Computed values

crystal; space group; system; method; remark; result; observed
CuAsN2; I-42d; -; LDA; -; "lattice constant a 4.513 Å; c-axis length 8.497 Å; mass per unit volume 6.390 g/cm3; average nearest-neighbour interatomic distance 1.874 Å; minimum nearest-neighbour distance 1.827 Å"; -
α-quartz silica; -; neutral O interstitial, 27-atom cell; PBEsol; -; greatest distance moved by any host atom 0.634 Å; -
ordered Hf0.5Zr0.5N; I41/amd; -; LDA; -; D(E) averaged from about 0.2 eV below to about 0.2 eV above EF 0.300 states/eV per atom; -
ordered Mg0.25Cd0.25Zn0.5S; R3m; -; PBEsol; -; formation energy per atom -0.89 eV atom⁻¹; -
ordered In0.5Ga0.5Se; P4/mmm; -; PBEsol; -; "D(E) averaged from about 0.2 eV below to about 0.2 eV above EF 0.390 states/eV per atom; average band velocity magnitude at EF 8.394 10⁵ m/s"; -
(11-20)-oriented magnesium zirconate surface; R3c; 5.3 Å film; PBE; -; E_vac − E_VBM 6.26 eV; -
ordered Ge0.25Si0.75O2; P3; -; PBE+D3; doubtful: it includes the strain energy of another functional's geometry; formation energy per atom -2.53 eV atom⁻¹; -
In3PAs2; C2; -; PBEsol; doubtful: so small a gap may close between the k-points; calculated band-gap energy 0.09 eV; In3PAs2 (alloy, F-43m): band gap 0.7 eV (0 K, transmission edge and photoluminescence)
CdNi2O4; Fd-3m; -; LDA; -; net spin moment 0.25 μB per atom; -
(010)-oriented ordered PtGe0.5Si0.5 surface; P21/m; 7.3 Å film; LDA; -; work function φ 4.98 eV; -
zinc-blende GaSb; F-43m; -; PBE; -; "transverse sound velocity vt of the polycrystalline aggregate 2.333 km/s; elastic Debye temperature θD 247.7 K"; transverse speed of sound 2.52 km/s, Debye temperature 265 K
(010)-oriented ordered Ge0.5Si0.5O2 surface; Cmmm; 12.3 Å film; PBEsol; -; CBM depth below vacuum 5.49 eV; -
(0001)-oriented rh-indium oxide surface; -; 9.8 Å film; CHGNet 0.3.0 (machine-learned potential); -; E_surf 0.76 J m-2; -
NbWSe4; P-6m2; neutral Nb monovacancy, 54-atom cell; GFN1-xTB (tight binding); -; D(E) averaged from about 0.4 eV below to about 0.4 eV above EF 0.557 states/eV per atom; -
BaSn5; P6/mmm; substitutional Sr impurity at the Ba site, 16.7% Sr; r2SCAN; -; "lattice constant a 5.415 Å; c-axis length 7.107 Å; mean dopant–neighbour distance over the 14 closest atoms 3.690 Å; volumetric strain based on volume per atom -0.990 %"; -
ordered Ga0.75Al0.25As0.25Sb0.75; R3m; neutral Sb monovacancy (site 3 of 3), under -1.5% of biaxial strain in the (0001) plane (on the ordered crystal's own axes), 32-atom cell, from the pure elements; PBEsol; doubtful; defect formation energy 2.42 eV; -
(100)-oriented Ba2SnPbO6 surface; I4/m; 5.9 Å film; PBEsol; -; calculated smallest direct gap 1.157 eV; -
(11-20)-oriented LaNiSnH2 surface; P63/mmc; 6.7 Å film; PBE; -; "film thickness measured between the outermost atomic centers 4.833 Å; minimum nearest-neighbour distance 1.594 Å"; -
GeSi2N4; Imma; neutral N monovacancy (next to 2 Ge and 2 Si), 28-atom cell, from the pure elements; PBEsol; -; defect formation energy 4.01 eV; -
β-yttrium disilicate; C2/m; -; SevenNet-l3i5 (machine-learned potential); -; formation energy per atom -3.22 eV atom⁻¹; -
(11-20)-oriented AlCu surface; R-3m; 9.7 Å film; PBE; -; "average nearest-neighbour interatomic distance 2.565 Å; film thickness measured between the outermost atomic centers 8.371 Å; minimum nearest-neighbour distance 2.477 Å"; -
ReO3-type aluminum fluoride; -; neutral F interstitial, 32-atom cell, F-rich; BLYP; doubtful: it includes the strain energy of another functional's geometry; defect formation energy 1.53 eV; -
(001)-oriented rock salt zinc oxide surface; Fm-3m; 12.8 Å film; PBE+D3(BJ); -; CBM depth below vacuum 4.25 eV; ZnO (P63mc): electron affinity 4.4 eV (approximate value)
Sc4AlInN6; C2; substitutional Si impurity at the N site (site 1 of 3), 1 in 24; B3LYP; -; "calculated energy gap between occupied and unoccupied states 1.179 eV; M_tot per cell 1 μ_B; largest local spin magnetic moment μ_spin 0.203 μ_B"; -